First-principles data

LaAg2Al (Fm-3m) | r²SCAN | density of states within about 0.2 eV of the Fermi energy: 0.394 states/eV per atom | Fermi velocity averaged over the Fermi surface: 5.883 10⁵ m/s | intraband plasma frequency ω_p (isotropic average): 4.078 eV | ρ_0λ averaged over transport directions: 19.00 10⁻¹⁶ Ω m²
Co₂Fe₇ (P3̄1m) | LAK | density of states within about 0.2 eV of the Fermi energy: 1.513 states/eV per atom
Cr2In (I4/mmm) | r²SCAN | density of states within about 0.2 eV of the Fermi energy: 0.781 states/eV per atom | Fermi velocity averaged over the Fermi surface: 3.340 10⁵ m/s
Hf4CN3 (Pmmm) | AM05 | density of states within about 0.2 eV of the Fermi energy: 0.280 states/eV per atom
TaNbSi (Fmmm) | r2SCAN+SOC | density of states within about 0.2 eV of the Fermi energy: 0.523 states/eV per atom
Heusler TiCo₂Al (Fm3̄m), ε_biax = +1.2% in the (001) plane | BLYP | density of states within about 0.2 eV of the Fermi energy: 0.446 states/eV per atom | Fermi velocity averaged over the Fermi surface: 3.016 10⁵ m/s | spin polarization near E_F: 84.61 % | largest local magnetic moment (spin contribution): 0.620 μB | E_strain: 2.836 meV per atom | direction-averaged in-plane stress σ_ip (positive for tension): 3.034 GPa [experiment: unstrained TiCo2Al (Fm-3m): ordered moment 0.35 μB (for Co)]
ScNb₄Cu (P4/mmm), using the ScZr₄Cu cell parameters | rVV10 | density of states within about 0.2 eV of the Fermi energy: 1.762 states/eV per atom
TiNbGe₂Si₂ (C2) | MS-B86bl | density of states within about 0.2 eV of the Fermi energy: 0.287 states/eV per atom
ScCo2Sn (Fm-3m), at 20 GPa | GGA-PBEsol | density of states within about 0.2 eV of the Fermi energy: 0.396 states/eV per atom | Fermi velocity averaged over the Fermi surface: 3.812 10⁵ m/s | spin polarization near E_F: 60.76 % | largest local magnetic moment (spin contribution): 0.577 μB [experiment: ScCo2Sn (Fm-3m) at ambient pressure: ordered moment 0.55 μB (for Co, magnetization at 5 K)]
BaAu3Ga (I4mm) | r2SCAN+SOC | density of states within about 0.2 eV of the Fermi energy: 0.452 states/eV per atom
NbW₂Ir₃ (P4/mmm) | GGA-PBEsol | density of states within about 0.2 eV of the Fermi energy: 0.614 states/eV per atom | G_VRH: 176.1 GPa | E_Hill: 448.9 GPa | C11: 646.7 GPa | C12: 114.2 GPa | C13: 224.6 GPa
Al₄P₃Bi (R3m) | rev-vdW-DF2 | density of states within about 0.2 eV of the Fermi energy: 0.112 states/eV per atom
Ba₄PtP (P2/m), ε_biax = -0.5% in the (010) plane | r²SCAN | density of states within about 0.2 eV of the Fermi energy: 0.625 states/eV per atom
Ta₃CrRu₄ (Im3̄m), using the V₃CrRu₄ cell parameters | AM05 | density of states within about 0.2 eV of the Fermi energy: 0.669 states/eV per atom | spin polarization near E_F: 31.28 % | largest local magnetic moment (spin contribution): 2.625 μB
Si₂CGe (P4̄m2), [100] axis strained uniaxially by -1.5% | WC | density of states within about 0.2 eV of the Fermi energy: 0.116 states/eV per atom
CsCl-type cobalt monosilicide, ε_biax = -2.25% in the (001) plane | GGA-PBEsol | density of states within about 0.2 eV of the Fermi energy: 0.614 states/eV per atom | Fermi velocity averaged over the Fermi surface: 3.647 10⁵ m/s | spin polarization near E_F: -24.97 % | largest local magnetic moment (spin contribution): 0.460 μB | E_strain: -5.154 meV per atom | direction-averaged in-plane stress σ_ip (positive for tension): 0.817 GPa
SrPtCu (P-6m2) | HSE | density of states within about 0.2 eV of the Fermi energy: 0.273 states/eV per atom | Fermi velocity averaged over the Fermi surface: 9.042 10⁵ m/s
Pd₃Al₂ (I4/mmm) | r²SCAN | density of states within about 0.2 eV of the Fermi energy: 0.302 states/eV per atom
AuRh (P6̄m2), using the IrRh cell parameters | r2SCAN+rVV10 | density of states within about 0.2 eV of the Fermi energy: 1.128 states/eV per atom | spin polarization near E_F: -46.47 % | largest local magnetic moment (spin contribution): 0.720 μB
Ca₃GaO (Pm3̄m) | HSE | density of states within about 0.2 eV of the Fermi energy: 0.526 states/eV per atom
In2PSb (C2/m) | optB86b-vdW | density of states within about 0.2 eV of the Fermi energy: 0.484 states/eV per atom | Fermi velocity averaged over the Fermi surface: 7.861 10⁵ m/s
TiMo₄ (R3̄m) | r²SCAN | density of states within about 0.2 eV of the Fermi energy: 0.492 states/eV per atom
TaAgAl (I4mm), using the TaPtAl cell parameters | DFT-LDA | density of states within about 0.2 eV of the Fermi energy: 0.465 states/eV per atom | Fermi velocity averaged over the Fermi surface: 4.340 10⁵ m/s
BaMgAl (I4/mmm), uniaxial ε_[110] = +2%, ε_⊥ = 0 | r²SCAN | density of states within about 0.2 eV of the Fermi energy: 0.651 states/eV per atom | E_strain: 2.239 meV per atom | tension-positive uniaxial stress: 1.058 GPa
CeC2 (I4/mmm) | mBEEF | density of states within about 0.2 eV of the Fermi energy: 1.628 states/eV per atom | Fermi velocity averaged over the Fermi surface: 1.501 10⁵ m/s
Ti2NiAu (P4mm), +2.4% biaxial strain in the (100) plane | SCAN | density of states within about 0.2 eV of the Fermi energy: 0.757 states/eV per atom | Fermi velocity averaged over the Fermi surface: 2.912 10⁵ m/s
La2RuCuC (P4/mmm) | N12 | density of states within about 0.2 eV of the Fermi energy: 0.551 states/eV per atom
NiIr5 (P-6m2) | GGA-PBEsol | density of states within about 0.2 eV of the Fermi energy: 1.250 states/eV per atom | G_VRH: 148.5 GPa | E_Hill: 391.1 GPa | C11: 621.8 GPa | C12: 219.6 GPa | C13: 227.5 GPa
GaBiS₄ (Cmmm) | mTASK | density of states within about 0.2 eV of the Fermi energy: 0.450 states/eV per atom
Sc₂CuPd (Fm3̄m), using the Sc₂PtPd cell parameters | HSE | density of states within about 0.2 eV of the Fermi energy: 0.561 states/eV per atom | Fermi velocity averaged over the Fermi surface: 6.499 10⁵ m/s
epsilon-Ag₃Sn (Pmmn) | r²SCAN | density of states within about 0.2 eV of the Fermi energy: 0.270 states/eV per atom
TiMo2Si2C5 (R3m), +2% biaxial strain in the (0001) plane | AM05 | density of states within about 0.2 eV of the Fermi energy: 0.414 states/eV per atom